First-principles data

Crystal; Symmetry; Case; Functional; Result; experiment
Ru-Co-Cu compound Ru2Co3Cu5; P-6m2, #187; ε_biax = +2% in the (10-10) plane; LDA; calculated band gap 0.00 eV; -
cubic perovskite LaAlO3; -; ε_biax = +1.6% in the (001) plane; CHGNet 0.3.0 (machine-learned potential); volume 11.3 Å³/atom; unstrained LaAlO3 (Pm-3m): volume 11.11 Å³/atom (diffraction)